DFT results

SnZnTe₂ (space group Pmmn) (P = 4 GPa) was studied in rev-vdW-DF2, where its atomic volume equals 25.7 Å³/atom.

BaPbNb2O6 (space group P4mm) was studied in MACE-MPA-0 (machine-learned potential), where its atomic volume equals 14.2 Å³/atom.

SiO₂ (space group P3₁21) (biaxially strained by +2.4% in the (0001) plane) was studied in rigid-ion Morse (force field), where its atomic volume equals 13.2 Å³/atom. In experiments on unstrained SiO2 (P3221), the volume is 12.58 Å³/atom (298 K, diffraction).

EuIn₂As₂ (space group P6₃/mmc) (+2% uniaxial strain parallel to [1-100]) was studied in PBEsol, where its atomic volume equals 27.1 Å³/atom. In the lab, unstrained EuIn2As2 (P63/mmc) shows a volume of 27.42 Å³/atom (90 K, diffraction).

zinc-blende CdO (biaxially strained by -2% in the (110) plane) was studied in MACE-MPA-0 (machine-learned potential), where its atomic volume equals 16.8 Å³/atom. Measurements on unstrained CdO (Fm-3m) find a volume of 12.94 Å³/atom (diffraction).

Zr₂GeSiO₈ (space group P3) was studied in SevenNet-l3i5 (machine-learned potential), where its atomic volume equals 24.8 Å³/atom.

CuAu-I-type GaAs₀.₅Sb₀.₅ was studied in MACE-MPA-0 (machine-learned potential), where its atomic volume equals 26.7 Å³/atom.

ordered Cd₀.₅Zn₀.₅Te (space group P3m1) was studied in Stillinger-Weber (force field), where its atomic volume equals 31.0 Å³/atom.

NaScF₄ (space group R-3m) was studied in SevenNet-0 (machine-learned potential), where its atomic volume equals 12.7 Å³/atom. In the lab, NaScF4 (P31) shows a volume of 12.50 Å³/atom (293 K, diffraction).

Pb₂HfRuO₆ (space group P4/mmm) was studied in SevenNet-l3i5 (machine-learned potential), where its atomic volume equals 13.5 Å³/atom.

Within PBE+U, AgHgFeF₆ (space group P-31c) is found to have an atomic volume of 14.9 Å³/atom.

α-Ti (space group P63/mmc) was studied in r²SCAN, where its atomic volume equals 17.3 Å³/atom. Experiment gives it a volume of 17.64 Å³/atom (diffraction).